Simulation summary

Compound	Symmetry	experiment	Method	Enthalpy of formation [eV per atom]
SrPb3F8	R-3m, rhombohedral	-	PBE0	-2.84
MnWO5	P-1, triclinic	-	r2SCAN+rVV10	-2.17
LiScCuGa	F-43m, cubic	-	r²SCAN	-0.44
Li2Sn	P-3m1, trigonal	-	r²SCAN	-0.40
LaYMoO6	Aea2, orthorhombic	-	r2SCAN+rVV10	-3.21
Ca2VO4	Cmce, orthorhombic	-	r²SCAN	-3.07
Na3LiIrO4	P-1, triclinic	-	r²SCAN	-1.48
LaOsSi3	I4mm, tetragonal	-	GGA-PBE	-0.64
TlFeS2	C2/m, monoclinic	-	GGA-PBE	-0.46
KV2O4	C2/m, monoclinic	-	r²SCAN	-2.52
magnesium dichloride	Pnma, orthorhombic	MgCl2 (R-3m): formation enthalpy = -2.22 eV/atom (298 K)	GGA-PBE	-1.89
CsFeScTe3	Cmcm	-	r2SCAN+rVV10	-1.01
HfTiO4	I41/amd	HfTiO4 (orthorhombic alpha-PbO2 type, disordered, Pbcn): formation enthalpy = -2034 kJ/mol (powder, 298 K, oxide-melt solution calorimetry with tabulated oxide enthalpies)	r²SCAN	-3.46
honeycomb lithium iridate	-	-	r²SCAN	-1.56
GeSbH4Cl3	P1, triclinic	-	r2SCAN+D4	-0.35
MgMn5As4	P-3m1	-	r²SCAN	-0.48
Sr2(HSO4)2(SO4)	C2/c, monoclinic	-	r2SCAN+rVV10	-1.99
K2CuMoF6	Fm-3m	-	r²SCAN	-2.50
KCuH2	I4/mcm, tetragonal	-	r2SCAN+rVV10	-0.06
cobalt metavanadate	C2/c, monoclinic	-	r2SCAN+U	-2.13
KCu3Te2	P63/mmc, hexagonal	-	r²SCAN	-0.30
K2Na2PdH4	Cmcm, orthorhombic	-	r2SCAN+rVV10	-0.27
Cs2Fe2O3Se	Pnc2, orthorhombic	-	r²SCAN	-1.58
thallium tetrathiophosphate	I-43m, cubic	-	r²SCAN	-0.47